First-principles data

Bi2MnScO6 (C2/c) by DFT-HSE06 → largest site-resolved magnetic moment 3.32 Bohr magnetons, saturation magnetisation μ_0M_s 0.00 T, energy of the lowest non-ferromagnetic order relative to the ferromagnetic state -1 meV per magnetic atom
GdHfN2 (R-3m) by DFT-r2SCAN → largest site-resolved magnetic moment 6.91 Bohr magnetons, saturation magnetisation μ_0M_s 0.00 T, abs((N_↑ − N_↓)/(N_↑ + N_↓)) at E_F 0.00 %, energy of the lowest non-ferromagnetic order relative to the ferromagnetic state -5 meV per magnetic atom
Ba4Ti4O11 (P4/mmm) by DFT-r2SCAN → largest site-resolved magnetic moment 0.18 Bohr magnetons, saturation magnetisation μ_0M_s 0.00 T, abs((N_↑ − N_↓)/(N_↑ + N_↓)) at E_F 0.00 %, energy of the lowest non-ferromagnetic order relative to the ferromagnetic state -20 meV per magnetic atom
NiTeO3 (Pnma) by r2SCAN+U+rVV10 → largest site-resolved magnetic moment 1.69 Bohr magnetons, saturation magnetisation μ_0M_s 0.00 T, energy of the lowest non-ferromagnetic order relative to the ferromagnetic state -26 meV per magnetic atom [experiment: ordered moment 1.88 μB (for Ni, along b, 2.5 K, neutron powder diffraction)]